Computed values

crystal; symmetry; case; method; result; lab value
Hf4CuGeC2; No. 187; -; PET-OMAD-S (machine-learned potential); "G_VRH 73.67 GPa; E_VRH 189.2 GPa; C11 258.1 GPa; C12 95.90 GPa; C13 94.42 GPa; C33 232.7 GPa"; -
rhombohedral lanthanum ferrite; -; at 2.5 GPa; PBEsol+SOC; "DOS within ~0.2 eV of EF 0.645 states/eV per atom; largest local magnetic moment (spin contribution) 2.991 μ_B; largest magnitude of the atomic orbital moment μL 0.065 μ_B"; LaFeO3 (Pnma) at ambient pressure: ordered moment 4 μB (for Fe, 290 K, neutron powder diffraction)
Mg8SeSTe6; No. 6; -; LDA; conduction-band effective mass 0.18 m_e; -
Hf-Ni-Ga compound HfNi6Ga; No. 123; -; PET-OMat-S (machine-learned potential); bulk modulus B0 182 GPa; -